Computed values

At the r2SCAN meta-GGA level, Ba$_{3}$SeTe$_{2}$ [Immm, #71] shows a formation energy per atom of -2.20 eV per atom.

At the r2SCAN meta-GGA level, monoclinic barium carbonate (at 8 gigapascals) shows a mean atomic volume of 12.1 A^3/atom. As measured, BaCO3 (Pnma) at ambient pressure has a volume of 15.23 Å³/atom (298 K, diffraction).

At the HISS level, Sc6Co2Ni3Pt [I4mm] (remark: doubtful) shows a mean atomic volume of 16.8 A^3/atom.

At the PET-OMAD-S (machine-learned potential) level, Si$_{2}$TiW [P4mm, #99] shows a single-crystal elastic constant C44 of 91.05 GPa, a Hill-averaged Poisson ratio of 0.280, a v$_{L}$ (polycrystal) of 6.034 km s⁻¹, a polycrystalline transverse sound velocity of 3.337 km s⁻¹ and a θ$_{D}$^el of 457.0 K.

According to r2SCAN meta-GGA, AgNi$_{2}$Ta [I4/mmm, #139] has a mean atomic volume of 13.6 A^3/atom.

At the DFT (PBEsol) level, zinc-blende Sn$_{0.5}$Ge$_{0.5}$ shows a density of states within about 0.2 eV of the Fermi energy of 0.048 states/eV per atom.

According to SevenNet-0 (machine-learned potential), BiCaO$_{3}$ [R3, #146] has a mean atomic volume of 15.4 A^3/atom.

According to r2SCAN meta-GGA, delafossite CoO$_{2}$Pt has a 300 K lattice-scattering resistivity in the basal plane of 2.358 μΩ cm, a c-axis ρ$_{e}$-ph at room temperature of 5066 μΩ cm, an electron-phonon mass enhancement parameter λ of 0.067 and an average distance an electron travels between collisions at room temperature of 64.63 nm. In the lab, it shows a resistivity of 1.8 μΩ cm (delafossite 3R, single crystal, in the basal plane, 295 K, electrical transport) and a resistivity of 2.1 μΩ cm (delafossite, single crystal, in the basal plane, 295 K, four-probe a.c. transport).

At the r2SCAN+D3(BJ) level, dehydroxylated pyrophyllite (Al$_{2}$O$_{11}$Si$_{4}$) shows a d$_{max}$ from Si to its first coordination shell of 1.635 Å.

According to rVV10, BiBrCa$_{3}$Cl$_{2}$ [P4/mmm, #123] has a harmonic mean of the directional hole effective masses of 0.306 mₑ, a Voigt–Reuss–Hill shear modulus of 20.39 GPa, a Young's modulus (Voigt–Reuss–Hill average) of 50.62 GPa, a single-crystal elastic constant C11 of 76.39 GPa and a single-crystal elastic constant C12 of 9.49 GPa.

At the SevenNet-0 (machine-learned potential) level, indium orthoarsenate [I$\bar{4}$, #82] shows a mean atomic volume of 20.1 A^3/atom.

According to SCAN0, Hg3Zn5S5Se3 [P3m1] has a calculated min. direct gap of 1.505 eV.

At the PET-OMat-S (machine-learned potential) level, CrHf$_{2}$Rh [P4/mmm, #123] shows a lowest Γ-point phonon frequency excluding acoustic modes (imaginary reported as negative) of 86.71 cm⁻¹.

At the DD-r2SCANH level, AgGeInSe$_{4}$ [I$\bar{4}$, #82] (+1% [001] uniaxial strain) shows a calculated min. direct gap of 2.123 eV.

According to DFT (PBEsol), AgI$_{6}$LiPb$_{2}$ [R3, #146] (at 8 gigapascals) (remark: without LO-TO splitting) has a highest-frequency Γ mode without LO–TO splitting of 348 cm⁻¹.

At the MS2 level, CdCu$_{2}$GeSSeTe$_{2}$ [Cm, #8] shows a density of states within about 0.2 eV of the Fermi energy of 0.030 states/eV per atom.